ordered Hf<sub>0.5</sub>Zr<sub>0.5</sub>O<sub>2</sub> [Pc], at 1.5 GPa | r²SCAN | theoretical E<sub>g</sub> 4.3 eV
Ge<sub>5</sub>Si [P-3m1], -3% biaxial strain in the (0001) plane | Tersoff (force field) (remark: without LO-TO splitting) | top zone-centre optical mode 455 cm^-1
InNaO<sub>8</sub>W<sub>2</sub> [P2], on the lattice of CuInW2O8 | PBEsol | conduction-band effective mass 2.16 m_0
Rb [Im-3m] | PBE | atomic volume 91 Å^3/atom [observed: volume 87.10 Å³/atom (5 K, diffraction)]
B2 AuMg | PBEsol | density of states within about 0.2 eV of the Fermi energy 0.271 states/eV per atom | melting temperature T<sub>m</sub> 1357 K [observed: melting point 1423 K]
W2NbC2N [P3m1, trigonal] | PET-OMat-S (machine-learned potential) | lowest zone-center optical phonon frequency (negative if imaginary) 136.4 cm^-1
orthorhombic GeNi [Pnma] | LDA | theoretical E<sub>g</sub> 0.0 eV
FePtTa [P-62m] | PBE | atomic volume 15 Å^3/atom
Ba<sub>4</sub>In<sub>13</sub>Ni<sub>9</sub> [P-6m2] | PBE | atomic volume 22 Å^3/atom
CHfN<sub>3</sub>Nb<sub>3</sub> [Amm2] | PET-OMat-S (machine-learned potential) | bulk elastic modulus 260 GPa
wurtzite AsGa, +2.4% biaxial strain in the (0001) plane, other dimensions held | PBE+D3(BJ) (remark: doubtful: the gap is so narrow that the bands may be crossed or inverted) | theoretical smallest valence-to-conduction band gap at the same k-point 0.103 eV [observed: unstrained AsGa (zincblende, F-43m): band gap 1.42 eV (298 K)]
MgZnO2 [P3m1], +2% biaxial strain in the (0001) plane, other dimensions held | PBE (remark: without LO-TO splitting) | top zone-centre optical mode 492 cm^-1
HgMn<sub>4</sub>Pb [P-6m2] | MACE-MPA-0 (machine-learned potential) (remark: not the ground state) | formation enthalpy 0.4 eV/atom
L10 FeNi [P4/mmm], +1.5% uniaxial strain along [001] | PBE | mean ε<sub>trans</sub> -0.448 %
CuZr [Cm], -0.75% biaxial strain in the (001) plane | MACE-MPA-0 (machine-learned potential) | atomic volume 18 Å^3/atom
GaInO<sub>3</sub> [R-3], -2% biaxial strain in the (0001) plane | PBE | a-axis lattice constant 5.192 angstrom | lattice parameter c 14.54 angstrom | D<sub>calc</sub> 6.825 g/cm^3 | mean nearest-neighbour (NN) spacing 1.990 angstrom | shortest bond length from O to its first coordination sphere 1.960 angstrom | distance from O to its farthest first-shell neighbor 2.297 angstrom
MgMn<sub>3</sub>S<sub>4</sub> [P-4m2] | PBEsol | atomic volume 20 Å^3/atom
PbSb2O6-type O<sub>6</sub>Sb<sub>2</sub>Sr | revTPSS | theoretical smallest valence-to-conduction band gap at the same k-point 3.417 eV
Ag<sub>5</sub>CuSn<sub>2</sub> [Pm], +2% biaxial strain in the (001) plane | PBE | atomic volume 19 Å^3/atom
Na<sub>2</sub>NbO<sub>6</sub>Sb [R-3], R-3 order with 0% unlike pairs | PBE | theoretical E<sub>g</sub> 3.0 eV
Hf3ZrO8 [P1] | PBE | formation enthalpy -3.4 eV/atom
SrGa4 [I4/mmm] | PBE | D<sub>calc</sub> 5.526 g/cm^3 | mean nearest-neighbour (NN) spacing 2.778 angstrom | a-axis lattice constant 4.497 angstrom | lattice parameter c 10.89 angstrom | average distance from the Sr site to its 16 nearest neighbors 3.479 angstrom [observed: a = 4.44, c = 10.75 Å (diffraction)]
InGa6As7 [R3m], at 8 GPa | PBEsol | relative volume change -9.198 %
fluorite HfO<sub>2</sub> | revPBE | lowest zone-center optical phonon frequency (negative if imaginary) 205.8 cm^-1 | ε<sub>∞</sub> (isotropic average) 5.280 | n<sub>avg</sub> (long-wavelength limit, mean over directions) 2.298 | n<sub>e</sub> − n<sub>o</sub> 0.000 [observed: HfO2 (phase not stated): electronic permittivity 4 (refractive index squared), refractive index 2.08 (at 600 nm, 298 K)]
Hg<sub>2</sub>Mn<sub>4</sub>Se<sub>5</sub>Te [P3m1] | HSE06 | largest atomic spin magnetic moment 4.545 μ_B
GaIn<sub>3</sub>P<sub>3</sub>Sb [R3m], -1.5% biaxial strain in the (0001) plane | PBE | theoretical smallest valence-to-conduction band gap at the same k-point 0.171 eV
MgSSeZn [P3m1] | HSE06 | theoretical smallest valence-to-conduction band gap at the same k-point 2.873 eV
Br<sub>8</sub>FNTl<sub>12</sub> [P4/m], +1.5% shear strain between [001] and [100] | PBE | hole eff. mass (directional harmonic avg.) 0.450 m_0 | strain energy 0.186 meV per atom | shear stress component 0.092 GPa
ordered InP<sub>0.5</sub>As<sub>0.5</sub> [P-4m2], +1% uniaxial strain along [100] | PBE | atomic volume 28 Å^3/atom
PbSSnTe [R3m], +1.2% biaxial strain in the (0001) plane | PET-OMat-S (machine-learned potential) | strain energy 1.431 meV per atom | mean in-plane normal stress in the tension-positive convention 0.675 GPa
W2Nb2SSe7 [P3m1] | GFN1-xTB (tight binding) | density of states within about 0.4 eV of the Fermi energy 0.554 states/eV per atom
ordered Hf<sub>0.5</sub>Ti<sub>0.5</sub>O<sub>2</sub> [P-4m2] | SevenNet-0 (machine-learned potential) | lowest zone-center optical phonon frequency (negative if imaginary) -108.3 cm^-1